Calculated properties

LDA run on orthorhombic Zr6FeCd5 (Immm), pressurized to 6 GPa finished: computed band gap = 0.00 eV
PBEsol run on HfSi6C7 (Imm2) finished: formation energy = -0.18 eV per atom
LDA run on cubic TiCoBi (F-43m), in the TiCoSb lattice finished: largest spin moment on one atom = 0.000 μB
LDA run on trigonal ZrCo2NiSi5 (P3m1) finished: density of states within about 0.2 eV of the Fermi level = 0.414 states/eV per atom
EAM (force field) run on monoclinic FePd8Cu2 (C2/m) finished: bulk modulus = 184 GPa
rVV10 run on orthorhombic C10H4F2O2Se (Pnma) finished: formation energy = -0.30 eV per atom
PBEsol+DMFT run on tetragonal TaTiPt2 (P4/mmm) finished: largest lasting moment of a d shell in the paramagnet = 0.284 μB, largest instantaneous moment of a d shell = 1.613 μB, mass enhancement of the quasiparticles = 1.141
PBEsol run on CaInSbSe (R3m) finished: lowest optical phonon at the zone centre (negative if imaginary) = 31.04 cm⁻¹
PBEsol run on monoclinic Na2ScBiSe2S2 (P2/m), (001) in-plane biaxial strain of +1% (remark: doubtful) finished: mean electron effective mass = 0.74 electron masses
r²SCAN run on monoclinic UCd2P2O10 (C2/m) finished: bulk modulus = 75 GPa
optB88-vdW run on trigonal RbGaBiH (P3m1) finished: elastic constant C44 = 14.53 GPa, Poisson's ratio (Hill average) = 0.249, longitudinal speed of sound in a polycrystal = 2.800 km/s, transverse speed of sound in a polycrystal = 1.619 km/s, elastic Debye temperature = 175.5 K
TASK run on trigonal ordered Ga0.875Al0.125Se0.625S0.375 (P3m1) finished: computed band gap = 2.27 eV
r²SCAN run on trigonal ordered HgBe2Se0.5Te2.5 (P3m1) finished: lowest optical phonon at the zone centre (negative if imaginary) = 10.61 cm⁻¹
PBEsol run on CsRbK2Pt2Te4 (C2), -0.5% biaxial strain in the (010) plane finished: volume = 33.6 Å³ per atom
PET-OMAD-S (machine-learned potential) run on tetragonal Mg5RhZn (P4/mmm) finished: bulk modulus = 52 GPa
HLE17 run on tetragonal CdPbSeTe (P4/nmm) finished: hole mass (harmonic mean over directions) = 0.322 m_e
r²SCAN run on rhombohedral Ba3W2O9 (R-3m), pressurized to 3 GPa finished: computed smallest direct gap = 3.176 eV
PBEsol run on tetragonal SrCu2O4 (I4_1/a), +2.4% shear, axes [110] and [001] (remark: doubtful: two programs disagree under PBEsol) finished: mean electron effective mass = 7.32 electron masses
PBEsol run on AuCu3-type PuAl3 (remark: not the ground state) finished: elastic constant C12 = 50.70 GPa, elastic constant C44 = 72.73 GPa, largest spin moment on one atom = 4.757 μB, Poisson's ratio (Hill average) = 0.202, longitudinal speed of sound in a polycrystal = 4.861 km/s, transverse speed of sound in a polycrystal = 2.972 km/s
PBEsol+SOC run on tetragonal MgYAu2 (P4/mmm) finished: density of states within about 0.2 eV of the Fermi level = 0.495 states/eV per atom, mean Fermi velocity = 6.370 10⁵ m/s
MN15-L run on tetragonal Nb2FeIr (P4/mmm) finished: density of states within about 0.2 eV of the Fermi level = 0.959 states/eV per atom, mean Fermi velocity = 4.288 10⁵ m/s, spin polarisation near the Fermi level = -21.76 %, largest spin moment on one atom = 2.926 μB
HSE06 run on ZnAl4As4S (R3m) finished: computed band gap = 2.13 eV
LDA run on monoclinic In2AlBN4 (Pm) finished: mean electron effective mass = 0.21 electron masses
r²SCAN run on trigonal SrMgZn2Ga2 (P-3m1), in the SrMgAg2Ga2 lattice finished: mean distance to the nearest neighbour = 2.804 Å, mean distance from the Zn site to its 7 nearest neighbours = 2.816 Å
MACE-MPA-0+D3(BJ) (machine-learned potential) run on triclinic C22H19NOSe (P1), pressurized to 1 GPa finished: volume = 10.1 Å³ per atom [experiment: C22H19NOSe (P1) at ambient pressure: volume = 10.32 Å³/atom (100 K, diffraction)]
MACE-MPA-0 (machine-learned potential) run on tetragonal Zr5Al3 (I4/mcm), [001] axis strained uniaxially by -0.75% finished: energy relative to the unstrained cell = 0.482 meV/atom, uniaxial stress, positive in tension = -0.982 GPa
PBEsol run on trigonal Pb3Ag2Zn2P4 (P-3m1) finished: volume = 21.1 Å³ per atom
PBEsol run on triclinic ordered Ga0.5Al0.5P0.25Sb0.75 (P1), P1 chemical order, 42% hetero-pairs finished: hole mass (harmonic mean over directions) = 0.137 m_e, energy relative to the C2 order = 9.563 meV/atom
r²SCAN+D3(BJ) run on C18H10Br2N2O4 (P21/c) finished: volume = 10.3 Å³ per atom [experiment: volume = 11.87 Å³/atom (293 K, diffraction)]
rev-vdW-DF2 run on trigonal TiPtSe4 (P-3m1) finished: volume = 21.5 Å³ per atom
r²SCAN run on tetragonal ordered Hf0.5Ti0.5Zr2Sn2 (P4/m), in the HfTiZr4Ga4 lattice finished: computed band gap = 0.00 eV
PBEsol run on In4GaAlSb6 (Cm) finished: volume = 32.7 Å³ per atom